First-principles data

When Sr2Ge (space group Pnma) is calculated with PBEsol, the bulk elastic modulus is 30 GPa. We ran PET-OMat-S (machine-learned potential) on SrCdGe (space group P$\bar{6}$m2) and found that its bulk elastic modulus is 39 GPa. When delafossite CuAlO2 (space group R-3m) is calculated with PBEsol, the bulk elastic modulus is 182 GPa. Measurements on it find a bulk modulus of 200 GPa (high-pressure X-ray diffraction). We ran r²SCAN on VRuSi (space group F-43m) and found that its bulk elastic modulus is 197 GPa. When rock-salt NbC (space group Fm-3m) (at 6 GPa) is calculated with LDA, the bulk elastic modulus is 359 GPa. When NbC (Fm-3m) at ambient pressure is measured, the bulk modulus is 320 GPa (298 K, isothermal). We ran LDA on LiCu$_{2}$Al (space group Fm$\bar{3}$m) and found that its bulk elastic modulus is 107 GPa. When ordered Zr$_{0.5}$Hf$_{0.5}$C (space group P4/mmm) is calculated with PBEsol, the bulk elastic modulus is 246 GPa. We ran PBEsol on ordered MgAgSb$_{0.5}$As$_{0.5}$ (space group P$\bar{4}$m2) and found that its bulk elastic modulus is 71 GPa.